| Formula | Space group | System | Theory | Remark | Result | observed |
|---|---|---|---|---|---|---|
| Be3N2 | - | (10-10) film, about 7 Å thick, with Mn for the outermost Be | hybrid DFT (HSE06) | - | highest spin magnetic moment among all atomic sites 3.758 Bohr magnetons | - |
| triclinic manganese bismuth niobium oxide MnBiNbO5 | P1, no. 1 | - | DFT (PBEsol) | - | highest spin magnetic moment among all atomic sites 4.103 Bohr magnetons | - |
| monoclinic vanadium indium fluoride VInF3 | C2/m, no. 12 | (010)-oriented surface, film thickness 8.0 Å | hybrid DFT (HSE06) | - | highest spin magnetic moment among all atomic sites 2.003 Bohr magnetons | - |
| cubic copper manganese sulfide CuMn5S8 | F-43m, no. 216 | neutral Cu_i, 28-atom supercell | HISS | - | highest spin magnetic moment among all atomic sites 4.029 Bohr magnetons | - |
| tetragonal strontium magnesium rhodium oxide Sr2MgRhO6 | I4/m, no. 87 | (100)-oriented surface, film thickness 11.0 Å | hybrid DFT (HSE06) | not the ground state | highest spin magnetic moment among all atomic sites 1.222 Bohr magnetons | - |
| cubic cesium silver iron chloride | - | neutral V_Cl, 40-atom supercell | DFT (r2SCAN) | not the ground state; doubtful: the run may have ended in a false, metastable or unconverged electronic or spin state | highest spin magnetic moment among all atomic sites 3.992 Bohr magnetons | - |
| tetragonal Ba2F2BrI | P4mm, no. 99 | Te_Br, substitution level 1/4 | DFT (LDA) | doubtful: differences from other cells or methods may come from unequal k-meshes, smearings or other settings | highest spin magnetic moment among all atomic sites 0.322 Bohr magnetons | - |
| CsMoO3 | P21/m | - | PBEsol+SOC | - | highest spin magnetic moment among all atomic sites 0.861 Bohr magnetons; highest atom-resolved orbital moment m_L in absolute value 0.027 Bohr magnetons | - |
| FeGeO3 clinopyroxene | C2/c | - | hybrid DFT (HSE06) | - | highest spin magnetic moment among all atomic sites 3.613 Bohr magnetons | - |
| VIrCoAl | F-43m | - | hybrid DFT (HSE06) | - | highest spin magnetic moment among all atomic sites 1.757 Bohr magnetons | - |
| rhombohedral cobalt tin fluoride CoSnF6 | R-3, no. 148 | (10-10)-oriented surface, film thickness 6.0 Å | hybrid DFT (HSE06) | - | highest spin magnetic moment among all atomic sites 2.697 Bohr magnetons | - |
| hexagonal cesium vanadium iodide CsVI3 | P6_3/mmc, no. 194 | (10-10)-oriented surface, film thickness 13.8 Å | r2SCAN+D3(BJ)-ATM | not the ground state | highest spin magnetic moment among all atomic sites 2.783 Bohr magnetons | - |
| LaCrCl6 | Fm-3m | - | hybrid DFT (HSE06) | - | highest spin magnetic moment among all atomic sites 2.848 Bohr magnetons | - |
| orthorhombic Ge2N2O | Cmc2_1, no. 36 | Re_Ge, 25% Re doping | hybrid DFT (HSE06) | doubtful: two programs disagree under PBEsol | highest spin magnetic moment among all atomic sites 0.479 Bohr magnetons | - |
| monoclinic potassium gallium chromium oxide KGaCr2O8 | C2/m, no. 12 | neutral V_O (site 1 of 3), 36-atom supercell | DFT (r2SCAN) | doubtful: differences from other cells or methods may come from unequal k-meshes, smearings or other settings | highest spin magnetic moment among all atomic sites 1.401 Bohr magnetons | - |
| Ba2V3O9 | P21 | - | AM05 | - | highest spin magnetic moment among all atomic sites 0.910 Bohr magnetons | - |
| orthorhombic CuGeO3 | Pmma | - | DFT (LDA) | not the ground state | highest spin magnetic moment among all atomic sites 0.000 Bohr magnetons | - |
| LiGaMn2O6 | R3 | - | DFT (r2SCAN) | - | highest spin magnetic moment among all atomic sites 2.670 Bohr magnetons | - |
| orthorhombic EuBrI | Pnma, no. 62 | - | DFT (r2SCAN) | - | highest spin magnetic moment among all atomic sites 6.609 Bohr magnetons | - |
| ferberite (iron tungstate) | P2/c, no. 13 | (001)-oriented surface, film thickness 7.4 Å | DFT (r2SCAN) | - | highest spin magnetic moment among all atomic sites 3.530 Bohr magnetons | - |
| cobalt(III) selenide | - | thin (0001)-oriented layer, approximately 10 Å thick, with Cr on the outermost Co sites | DFT (PBEsol) | doubtful: a label or description may not fit the structure that was computed | highest spin magnetic moment among all atomic sites 2.522 Bohr magnetons | - |
| orthorhombic chromium disilicide | Fddd, no. 70 | (001)-oriented surface, film thickness 10.5 Å | LAK | - | highest spin magnetic moment among all atomic sites 2.183 Bohr magnetons | - |
| delafossite ScCuO2 | R-3m, no. 166 | Bi_Cu, substitution level 1/7 | Hartree-Fock | doubtful: differences from other cells or methods may come from unequal k-meshes, smearings or other settings | highest spin magnetic moment among all atomic sites 0.328 Bohr magnetons | - |
| Li3SbNi2O6 | C2/m | - | HISS | - | highest spin magnetic moment among all atomic sites 1.754 Bohr magnetons | ordered moment 1.62 μB (for Ni, low-temperature neutron powder diffraction) |
| tetragonal sodium beryllium arsenide NaBe4As3 | P4/mmm, no. 123 | neutral H_i, 64-atom supercell | DFT (r2SCAN) | doubtful: differences from other cells or methods may come from unequal k-meshes, smearings or other settings | highest spin magnetic moment among all atomic sites 0.548 Bohr magnetons | - |
| RuRhCoAl | P3m1 | neutral Al-on-Rh antisite, 36-atom cell | hybrid DFT (HSE06) | - | highest spin magnetic moment among all atomic sites 2.413 Bohr magnetons | - |
| CuSiO3 | Pmma | - | vdW-DF-cx+U | not the ground state | highest spin magnetic moment among all atomic sites 0.723 Bohr magnetons | - |
| MnPdO4 | C2/m | sheet, 2 layers | mTASK | not the ground state | highest spin magnetic moment among all atomic sites 3.288 Bohr magnetons | - |
| trigonal barium rhodium bismuth oxide BaRhBiO6 | P312, no. 149 | (11-20)-oriented surface, film thickness 10.8 Å | BEEF-vdW | - | highest spin magnetic moment among all atomic sites 0.660 Bohr magnetons | - |
| BaUSi2O8 | Cmcm | neutral Si interstitial, 24-atom cell | BLYP+U+D3(BJ)-ATM | doubtful: differences from other cells or methods may come from unequal k-meshes, smearings or other settings | highest spin magnetic moment among all atomic sites 0.732 Bohr magnetons | - |
| rhombohedral sodium chromium selenide NaCrSe2 | R3m, no. 160 | (11-20)-oriented surface, film thickness 5.6 Å | DFT (r2SCAN) | - | highest spin magnetic moment among all atomic sites 3.247 Bohr magnetons | - |
| NiBi2O6 | P42/mnm | - | DFT (PBEsol) | doubtful | highest spin magnetic moment among all atomic sites 0.818 Bohr magnetons | - |